- Ba<sub>2</sub>PdGe (space group Amm2, orthorhombic): r²SCAN+SOC DOS near E<sub>F</sub> (about ±0.2 eV) 0.456 states/eV per atom, mean Fermi speed 3.279 10⁵ m/s
- HfMo<sub>2</sub>SiC<sub>4</sub> (space group P3m1, trigonal): r2SCAN meta-GGA ρ 7.259 g/cc, mean nearest-neighbour distance 1.981 angstrom, cell parameter a 3.419 angstrom, c-axis length 10.09 angstrom, ⟨d<sub>NN</sub>⟩ (Hf site, 4-fold coordination) 2.166 angstrom
- Nb<sub>2</sub>Re<sub>3</sub> (space group C2/m, monoclinic): HSE06 hybrid DFT volume per atom 15.7 A^3/atom
- YAgS<sub>2</sub> (space group P2<sub>1</sub>2<sub>1</sub>2<sub>1</sub>, orthorhombic): DFT (PBEsol) volume per atom 21.2 A^3/atom
- Ga3PAsSb (space group Cm): CAM-B3LYP calculated minimum direct energy gap 3.571 eV
- Sn2Si3Ge3 (space group Pm): DFT-LDA DOS near E<sub>F</sub> (about ±0.4 eV) 0.073 states/eV per atom, isotropic shear modulus μ (Hill approximation) 47.75 GPa, aggregate Young's modulus Y (VRH) 116.8 GPa, max. Γ phonon freq. (computed cell) 384.6 1/cm, Poisson's ratio (Voigt–Reuss–Hill average) 0.223, estimated Vickers hardness (empirical correlation) 7.211 GPa
- BaMg4Ga2Pb (space group P4/mmm): WC DOS near E<sub>F</sub> (about ±0.2 eV) 0.355 states/eV per atom
- Ti<sub>2</sub>S (space group P6<sub>3</sub>/mmc, hexagonal): DFT-LDA volume per atom 15.1 A^3/atom [experiment: Ti2S (Pnnm): volume 14.72 Å³/atom (diffraction)]
- PtAl (space group P4/nmm): r²SCAN+SOC DOS near E<sub>F</sub> (about ±0.4 eV) 0.273 states/eV per atom
- Mg<sub>2</sub>PbSnS<sub>4</sub> (space group P2/m, monoclinic): PET-MAD-S 1.6 (machine-learned potential) isotropic shear modulus μ (Hill approximation) 37.41 GPa, aggregate Young's modulus Y (VRH) 93.77 GPa, Poisson's ratio (Voigt–Reuss–Hill average) 0.253, longitudinal wave velocity of the polycrystalline aggregate 4.849 km s⁻¹, speed of sound (shear waves, polycrystal) 2.788 km s⁻¹, elastic Debye temperature θ<sub>D</sub> 330.6 K
- Pt2CuAs (space group Fm-3m): HISS+SOC calculated E<sub>gap</sub> 0.00 eV
- Ga2NSb (space group Pmc21): DFT (PBEsol) DOS near E<sub>F</sub> (about ±0.2 eV) 0.226 states/eV per atom
- In<sub>5</sub>GaP<sub>4</sub>Sb<sub>2</sub> (space group C222, orthorhombic), uniaxial strain ∥ [010]: +1%: SG4 volume per atom 27.1 A^3/atom
- MoIr<sub>2</sub>Al (space group P4/mmm, tetragonal): SCAN+rVV10 formation energy per atom -0.80 eV per atom
- PdSe2I6 (space group P-1), at 4 GPa: HSE06+D3 calculated E<sub>gap</sub> 1.16 eV
- Sc<sub>2</sub>S<sub>2</sub>Se (space group Immm, orthorhombic), +2% strain along [001], no Poisson relaxation: r2SCAN meta-GGA ΔE vs. the undeformed cell 2.048 meV/atom, uniaxial normal stress (compression negative) 1.594 GPa
- CuBiTe (space group Pmn2<sub>1</sub>, orthorhombic): SevenNet-0 (machine-learned potential) (remark: doubtful: it relaxed to a cell whose proportions differ from the given one's by over 8%) formation energy per atom 0.00 eV per atom
- ZrCu<sub>2</sub>Ga (space group Fm-3m, cubic), -2.25% strain along [111], no Poisson relaxation: SCAN+rVV10 DOS near E<sub>F</sub> (about ±0.2 eV) 0.267 states/eV per atom, mean Fermi speed 8.195 10⁵ m/s, ΔE vs. the undeformed cell 5.225 meV/atom, uniaxial normal stress (compression negative) -5.765 GPa
- SrAlLaIn (space group P4mm): r2SCAN meta-GGA out-of-plane (c-axis) ρλ product 15.74 10⁻¹⁶ Ω m²
- CrB-type NbB (space group Cmcm, orthorhombic), [001], [010] shear strain component = +1.5%: DFT (PBEsol) (remark: without LO-TO splitting) ω<sub>max</sub>(Γ) 623 1/cm
- Hg3Ga3Te2SeI3 (space group P31m): HSE06+D3 calculated E<sub>gap</sub> 1.54 eV
- Li<sub>2</sub>BiSbS<sub>4</sub> (space group P2/m, monoclinic): r²SCAN+D3(BJ) volume per atom 20.4 A^3/atom
- ordered Cd<sub>0.2</sub>Zn<sub>0.8</sub>S<sub>0.6</sub>Te<sub>0.4</sub> (space group R3m, rhombohedral), under 4 GPa pressure: DFT (PBEsol) lowest Γ-point phonon frequency excluding acoustic modes (imaginary reported as negative) 22.61 1/cm
- chalcopyrite CuGaSe<sub>2</sub>, -0.5% isotropic strain within the (100) plane: HSE06 hybrid DFT calculated E<sub>gap</sub> 1.37 eV [experiment: unstrained CuGaSe2 (chalcopyrite, I-42d): band gap 1.67 eV (direct)]